tetragonal Cd5OS4 (space group I-4)
functional: DD-r2SCANH with spin-orbit coupling
calculated band gap: 2.16 eV

NaYMgWO6 (space group P21)
functional: HSE06 hybrid DFT
calculated band gap: 5.08 eV

tetragonal Ta8Fe intermetallic (space group I4/mmm)
functional: r2SCAN meta-GGA
calculated band gap: 0.00 eV

tetragonal TcIn intermetallic (space group I4/mmm)
functional: r2SCAN+rVV10
calculated band gap: 0.00 eV

orthorhombic rubidium copper bromide (RbCuBr2) (space group Cmcm)
functional: r2SCAN+rVV10
calculated band gap: 1.79 eV

B2 InY
functional: r2SCAN meta-GGA
calculated band gap: 0.00 eV

hexagonal ReB2 (space group P63/mmc)
functional: rev-vdW-DF2
calculated band gap: 0.00 eV

SrGe2O5 (space group Pbam)
functional: HSE06 hybrid DFT
calculated band gap: 4.22 eV

perovskite RhCaO3 (space group Pnma)
functional: r2SCAN meta-GGA
calculated band gap: 0.00 eV

tetragonal ordered In0.5Al0.5Sb (space group P-4m2)
functional: r2SCAN+rVV10
calculated band gap: 1.00 eV

Ca2Bi (space group I4/mmm)
functional: r2SCAN+rVV10
calculated band gap: 0.14 eV

cubic magnesium aluminum oxide (Mg4Al6O13) (space group I-43m)
functional: r2SCAN+rVV10
calculated band gap: 4.41 eV

monoclinic ZnLiBO3 (space group Cc)
functional: r2SCANh
calculated band gap: 5.27 eV

monoclinic copper cadmium indium sulfide (CuCd2InS4) (space group Cm)
functional: HSE06 hybrid DFT
calculated band gap: 1.11 eV

tetragonal sodium lithium sulfide (NaLiS) (space group P4/nmm)
functional: r2SCAN meta-GGA
calculated band gap: 3.88 eV

Ga2Te5 (space group I4/m)
functional: HSEsol
calculated band gap: 1.46 eV
expt.: Ga2Te5 (I4/m): smallest direct gap 1.36 eV (film, optical absorption corrected for scattering)

orthorhombic rubidium arsenide (RbAs) (space group P2_12_12_1)
functional: HSE06 hybrid DFT
calculated band gap: 1.25 eV

SrAl2As2O7 (space group R32)
functional: evGW0
calculated band gap: 7.48 eV

MgZn3Se4 (space group P-43m)
functional: HSE06 hybrid DFT
calculated band gap: 2.58 eV

monoclinic dysprosium gallium telluride (Dy3GaTe2) (space group C2/m)
functional: HSE06 hybrid DFT
remark: 4f levels left out
calculated band gap: 0.00 eV

tetragonal ordered Hf0.5Ti0.5N (space group P4/mmm)
functional: r2SCAN meta-GGA
calculated band gap: 0.00 eV

tetragonal calcium bismuth oxide (Ca4Bi2O) (space group I4/mmm)
functional: HSE06 hybrid DFT
calculated band gap: 1.45 eV

monoclinic palladium silver antimonide (Pd6Ag3Sb) (space group C2/m)
functional: r2SCAN meta-GGA
calculated band gap: 0.00 eV

monoclinic scandium hafnium nitride (ScHf5N5) (space group C2/m)
functional: r2SCAN meta-GGA
calculated band gap: 0.00 eV